First-principles data

Task: estimate the r2SCAN+rVV10 result for the (411) facet of CsSb₂O₆ (Fd3̄m).
Answer: specific surface energy 0.78 J/m2

Task: estimate the r2SCAN result for the (031) facet of CoNi₂Si₆ (cobalt nickel silicide) (Immm) (no spin).
Answer: work function φ 4.98 eV

Task: estimate the r2SCAN result for AlCuOSe (P4/nmm).
Answer: volume 13.6 Å3/atom

Q: What does r2SCAN give for L12 PdCu3 (Pm-3m)?
A: The magnetic moment is 0.00 μB per atom.

Task: estimate the r2SCAN with the coupling to phonons result for the Y-Ni-Zn compound Y₄Ni₃Zn (Pmm2).
Answer: Sommerfeld coefficient γ (r2SCAN, SOC-corrected where applicable) 19.11 mJ/(mol K²)

Q: What does HSE06 give for K₃CuSn₂Si₂ (potassium copper tin silicide) (Pmmn)?
A: The formation energy is -0.11 eV/atom.

Q: What does optB88-vdW give for LuBiAlTe₃ (lutetium bismuth aluminum telluride) (P3̄m1)?
A: The formation energy is -0.72 eV/atom.

Task: estimate the r2SCAN result for Pt₄IrSe₄ (platinum iridium selenide) (P2₁/c).
Answer: formation energy -0.26 eV/atom

Q: What does PBEsol give for Sc5MoTcC7 (Amm2)?
A: The volume is 12.1 Å3/atom.

Q: What does PBEsol give for W2Be5B4 (Fmmm)?
A: The magnetic moment is 0.00 μB per atom.

Task: estimate the r2SCAN result for the (0001) surface of Sr8MnGe (R3m).
Answer: specific surface energy 0.34 J/m2

As measured, GeTe (Fm-3m) has a volume of 27.16 Å³/atom (diffraction).
Task: estimate the r2SCAN+rVV10 result for GeTe (P63mc).
Answer: volume 28.0 Å3/atom

Q: What does Boltzmann equation in r2SCAN+rVV10 give for Na₃V₅O₁₄ (sodium vanadium oxide) (P1̄) (temperature: 300)?
A: The direction-averaged lattice thermal conductivity κL at 300 K from dispersion-corrected r2SCAN is 1.03 W m⁻¹ K⁻¹, the r2SCAN BTE phonon thermal conductivity κph in the direction of poorest heat conduction at 300 K is 0.92 W m⁻¹ K⁻¹, the ratio of maximum to minimum directional lattice thermal conductivity at 300 K from the Boltzmann transport equation with the r2SCAN functional is 1.21, the average phonon broadening relative to mode frequency at 300 K from the BTE with the r2SCAN functional is 5.02 % and the wave-like tunneling fraction of the lattice thermal conductivity at 300 K from the Boltzmann transport equation with r2SCAN is 38.72 %.

Task: estimate the r2SCAN, for the best-conducting or the mean polarisation result for CoTi₂NbS₆ (cobalt titanium niobium sulfide) (R3̄) (remark: above a zero of ε1 at 0.76 eV that is too damped to count).
Answer: first plasmon energy Ep (best-conducting or mean polarisation) 21.16 eV

Task: estimate the r2SCAN, Reuss's bound at 300 K result for CaPtO₃ (calcium platinum oxide) (R3̄).
Answer: r2SCAN Reuss-averaged bulk modulus at 300 K 142.1 GPa

Q: What does Boltzmann equation in the hybrid HSE06 give for CuZnO₂ (copper zinc oxide) (P4̄m2) (temperature: 300) (remark: without scattering by spins)?
A: The direction-averaged lattice thermal conductivity κ_lat at 300 K from the HSE06 phonon BTE is 19.15 W m⁻¹ K⁻¹, the lattice contribution to the thermal conductivity at 300 K, minimized over direction (Boltzmann equation, HSE06 hybrid functional) is 15.63 W m⁻¹ K⁻¹ and the ratio of maximum to minimum directional lattice thermal conductivity at 300 K from the Boltzmann transport equation with HSE06 is 1.34.

Task: estimate the DD-r2SCANH with spin-orbit coupling result for HgGaF₅ (mercury gallium fluoride) (C2/c).
Answer: offset of the lowest direct gap above the band gap computed with DD-r²SCANH 0.02 eV

Q: What does r2SCAN+rVV10 give for Be₃As₂ (beryllium arsenide) (I4̄2d)?
A: The formation energy is -0.17 eV/atom.

Q: What does r2SCAN+rVV10 give for ZrTeS (C2/m)?
A: The mass density is 5.06 g cm⁻³, the signed distance to the hull of all other phases (positive above) is 3 meV/atom, the atomization energy per atom is 5.25 eV/atom and the electronic DOS g(EF) is 0.04 per eV per atom.

Q: What does r2SCAN+rVV10 give for K₂Mg₃Te₄ (potassium magnesium telluride) (C222)?
A: The maximum thickness-extensional electromechanical coupling k_t² is 0.3 %, the maximum longitudinal piezoelectric stress coefficient is 0.09 C/m2, the maximum e31,f is 0.15 C/m2, the max. harvester FoM e31,f²/ε is 0.3 GPa and the piezoelectric d coefficient for hydrostatic loading is 0.0 pC/N.

Q: What does Boltzmann equation in PET-OMat, on a structure that the potential relaxed and DFT didn't give for MgNiO2 (P4/mmm) (temperature: 300, grain: 20)?
A: The avg. phonon linewidth/frequency (300 K, BTE, ML potential) is 1.56 %, the off-diagonal fraction κOD/κL at 300 K (phonon Boltzmann transport, MLFF) is 0.97 %, the relative contribution of four-phonon processes to the scattering of heat-carrying modes at 300 K, from the Boltzmann transport equation with a machine-learned potential is 8.5 % and the κ-weighted median phonon MFP (MLIP, BTE, 300 K) is 216.5 nm.

Task: estimate the r2SCAN+U result for V₃Mn₂Pb₂NaO₁₂ (I4₁/acd).
Answer: largest local moment 4.20 Bohr magnetons, magnetisation μ0M 0.00 T and energy advantage of parallel spin alignment over the best alternative arrangement -1 meV per magnetic atom

Q: What does r2SCAN+rVV10 give for CsAu2Cd2 (I4/mmm)?
A: The volume is 27.0 Å3/atom.

Task: estimate the r2SCAN result for Cu5S2Cl3 (Cm).
Answer: volume 18.8 Å3/atom

Q: What does PBEsol give for the Ta-W compound Ta₉W (Cmmm)?
A: The electron-phonon resistivity at 300 K along the direction of highest conductivity is 12.57 micro-ohm cm, the maximum-to-minimum directional resistivity ratio is 1.59, the phonon-limited electrical resistivity at 77 K from the Ziman formula is 2.82 micro-ohm cm, the phonon-limited temperature coefficient of resistivity α (300 K) is 0.351 % per K, the Drude relaxation time at 300 K is 5.3 fs and the Drude plasma frequency ωp from PBEsol is 7.76 eV.

Q: What does PBEsol give for the (001) surface of HfPd2Ag3 (P4/mmm)?
A: The specific surface energy is 1.12 J/m2.

Task: estimate the r2SCAN result for Y₄InS₃ (yttrium indium sulfide) (Pm3̄m).
Answer: formation energy -1.79 eV/atom

Q: What does Boltzmann equation in PET-MAD, on a structure that the potential relaxed and DFT didn't give for AgLa₆In₃Te₁₄ (silver lanthanum indium telluride) (P3) (temperature: 300)?
A: The avg. phonon linewidth/frequency (300 K, BTE, ML potential) is 8.19 %.

Q: What does r2SCAN give for NaBi₂TaO₆ (sodium bismuth tantalum oxide) (Pa3̄)?
A: The formation energy is -2.03 eV/atom.

Task: estimate the r2SCAN+DMFT at 600 K with a fixed double counting, paramagnetic, from the conductivity under 0.5 eV result for NiAlSi (F-43m) (double counting: fixed, kelvin: 600, wavelength: 800).
Answer: DMFT plasma frequency from the optical conductivity below 0.5 eV 7.33 eV

Q: What does HSE06 give for LuB₃O₆ (P6₃/mmc) (remark: without LO-TO splitting)?
A: The ω_max(Γ) is 1541 cm-1.

Task: estimate the r2SCAN+rVV10 result for CsFe3Te3 (P-3).
Answer: shear modulus G 12 GPa and Young modulus 30 GPa